compound, symmetry, case, observed, theory, result
ScGaAl₂N₄, Cm, pressurized to 7.5 GPa, -, PBE, a-axis length 11.69 Å; lattice parameter b 3.202 Å; lattice parameter c 5.547 Å; mass per unit volume 4.084 g/cm^3; average nearest-neighbor distance ⟨d_NN⟩ 1.910 Å; shortest Al nearest-neighbour distance 1.865 Å
rutile VO2, P42/mnm, -, volume = 9.77 Å³/atom (diffraction), PBEsol, volume 9.6 Å³ per atom